Compound, Space group, Case, Theory, Computed VBM–CBM gap [eV], experiment
2H-AlP, -, "(10-10) face, film 10.0 angstroms in thickness", DFT (PBEsol), 1.72, "bulk AlP (cubic, F-43m): band gap 2.42 eV"
BiTlSeTe, R3m, -, DFT-LDA, 0.15, -
AgCo, P4/nmm, "(110) face, film 3.9 angstroms in thickness", DFT (PBEsol), 0.00, -
BiF5, I4/m, -, PBE0, 4.57, -
Hg2Mg2S3Se, R3m, -, DFT (PBE), 0.61, -
NaLiGe2Ta2O10, C2, -, PBE0, 5.79, -
stishovite (SiO2), P42/mnm, "(100) surface, 16.9 Å film", HSE06@PBE, 6.52, "bulk SiO2 (P42/mnm): optical gap 8.75 eV (single crystal, 290 K, optical absorption threshold)"
α-PbO2-type SnO2, Pbcn, "(001) surface, 10.5 Å film", DFT (PBE), 0.55, "SnO2 (Pbcn): band gap 3.74 eV (film, optical transmission)"
CoFeNbSi, F-43m, "(110) face, film 4.1 angstroms in thickness", DFT-LDA, 0.00, -
fcc Ni, -, "(111) face, film 9.9 angstroms in thickness", DFT (PBEsol), 0.00, "bulk Ni (Fm-3m): band gap 0 eV (a metal, no gap)"
Hf2Zr2Se3S5, -, sheet, HSE06@PBE, 1.56, -
B2NP, R3m, "(11-20) surface, 8.7 Å film", LAK, 0.78, -